Formula; Space group; Case; Method; Remark; Result; experiment
hexagonal B2In; P6/mmm; -; AM05; -; "N(E) within ~0.2 eV of E_F 0.271 states/eV per atom; average Fermi velocity 12.80 10⁵ m/s"; -
tetragonal Ag2Ca3Sn; P4/mmm; lattice parameters set to Ca3Ag2Ga values; revTPSS; -; N(E) within ~0.2 eV of E_F 0.502 states/eV per atom; -
tetragonal CaGe2NiSn; I4mm; -; r2SCAN meta-GGA; -; N(E) within ~0.2 eV of E_F 0.332 states/eV per atom; -
fluorite-type nickel disilicide; -; -; WC; -; "N(E) within ~0.2 eV of E_F 0.296 states/eV per atom; average Fermi velocity 6.771 10⁵ m/s"; -
hexagonal BiPd2Te; P-6m2; uniaxial strain ∥ [1-100]: +2.4%, transverse dimensions constant; MS-PBEl; -; "N(E) within ~0.2 eV of E_F 0.526 states/eV per atom; average Fermi velocity 5.864 10⁵ m/s"; -
orthorhombic CuGaMg6; Amm2; -; DFT-LDA; doubtful: the k-mesh, or the interpolation on it, may be too coarse; N(E) within ~0.2 eV of E_F 0.285 states/eV per atom; -
α-diiron trioxide; R-3c; sheared by +1.12% between the [11-20] and [0001] axes; DFT (PBEsol); -; "N(E) within ~0.2 eV of E_F 0.781 states/eV per atom; degree of spin polarisation around E_F -98.26 %; largest atomic spin magnetic moment 0.939 μB"; unstrained Fe2O3 (R-3c): ordered moment 4.22 μB (for Fe)
IrAl8; I4/mmm; -; SCAN; -; N(E) within ~0.2 eV of E_F 0.417 states/eV per atom; -